tetragonal Rh6NbTa [P4/mmm] was studied in rSCAN, where its density of states within about 0.4 eV of the Fermi level equals 0.587 states/eV per atom.
Within BEEF-vdW, Heusler AlCo2Ta is found to have a density of states within about 0.4 eV of the Fermi level of 0.420 states/eV per atom, a spin polarisation near the Fermi level of 16.23 % and a largest spin moment on one atom of 1.026 μB. When AlCo2Ta (Fm-3m) is measured, the ordered moment is 0.75 μB (for Co).
Al6Sb5As [P-62m] was studied in DFT-HSE06, where its density of states within about 0.4 eV of the Fermi level equals 0.278 states/eV per atom.
Within SCAN+rVV10, monoclinic RhIrMo4Nb2 [Pm] is found to have a density of states within about 0.4 eV of the Fermi level of 0.974 states/eV per atom.
Zr6Ti12O [R-3m] was studied in DFT-PBEsol, where its density of states within about 0.4 eV of the Fermi level equals 1.199 states/eV per atom, its shear modulus (Hill average) equals 34.56 GPa, its Young's modulus (Hill average) equals 94.14 GPa, its elastic constant C11 equals 155.0 GPa, its elastic constant C12 equals 93.12 GPa and its elastic constant C13 equals 84.84 GPa.
The point defect Vac_Ba^0 in tetragonal WCuBa2O6 [I4/mmm] (30-site supercell) was studied in DFT-PBEsol (remark: doubtful: the moment doesn't fit the electron count, so bands are partly filled on this k-mesh), where its density of states within about 0.4 eV of the Fermi level equals 0.455 states/eV per atom, its spin polarisation near the Fermi level equals -5.97 %, its net spin moment of the cell equals 1.607 μB and its largest spin moment on one atom equals 0.305 μB.
The point defect Cd_Au in tetragonal gold [I4/mmm] (substitution level 1/36) was studied in r2SCAN+SOC, where its density of states within about 0.4 eV of the Fermi level equals 0.279 states/eV per atom.
A neutral La-on-Pd antisite (site 3 of 3) in Ca3La3Pd4 [C2] (30-atom cell) was studied in r2SCAN+SOC, where its density of states within about 0.4 eV of the Fermi level equals 0.790 states/eV per atom.